{"compound": "YCrB4", "space_group": "Pbam", "method": "r²SCAN+rVV10", "atomic volume [A^3/atom]": 10, "experiment": "volume 9.87 Å³/atom (diffraction)"}
{"compound": "InGa7Sb8", "space_group": "F-43m", "method": "r2SCAN", "atomic volume [A^3/atom]": 30}
{"compound": "Ca2CdZn2Se5", "space_group": "I-4m2", "method": "r²SCAN+rVV10", "atomic volume [A^3/atom]": 28}
{"compound": "PbCu7Sb8F48", "space_group": "Fm-3m", "method": "r2SCAN", "atomic volume [A^3/atom]": 17}
{"compound": "Li2MnGeO4", "space_group": "Pmn21", "method": "r²SCAN+U", "atomic volume [A^3/atom]": 11}
{"compound": "NbMoBN", "space_group": "Cmcm", "method": "r2SCAN", "atomic volume [A^3/atom]": 11}
{"compound": "Cr2O3", "space_group": "R-3c", "method": "r²SCAN+U", "atomic volume [A^3/atom]": 10, "experiment": "volume 9.66 Å³/atom (diffraction)"}
{"compound": "Ca3V5O12", "space_group": "Ia-3d", "method": "r2SCAN", "atomic volume [A^3/atom]": 12}